Computed values

TlGaTe2 (thallium gallium telluride) (space group #140) | hybrid DFT (HSE06) | formation enthalpy -0.5 eV/atom
LiMgPO4 (space group Pnma) | DFT (r2SCAN) | static relative permittivity 7; vs observed: static permittivity = 6.4 (ceramic, sintered at 950 C for 2 h)
BaMn2P2 (space group #139) | r2SCAN+D4 | atomic volume 21 A^3/atom; vs observed: volume = 21.29 Å³/atom (diffraction)
gurimite (barium orthovanadate) | BLYP (remark: the highest of several in any direction) | wavenumber of the LO mode at the zone centre 888 cm-1
zinc blende mercury telluride | HSEsol | formation enthalpy -0.3 eV/atom; vs observed: formation enthalpy = -33.9 kJ/mol (298 K)
zinc blende cadmium selenide | SCAN | formation enthalpy -0.7 eV/atom; vs observed: CdSe (α (hexagonal), P63mc): formation enthalpy = -136 kJ/mol (298 K)
SrAuSi3 (space group #107) | r2SCAN+D3 | formation enthalpy -0.4 eV/atom
CsCl-type ZrIr | hybrid DFT (HSE06) | atomic volume 18 A^3/atom; vs observed: volume = 18.26 Å³/atom (diffraction)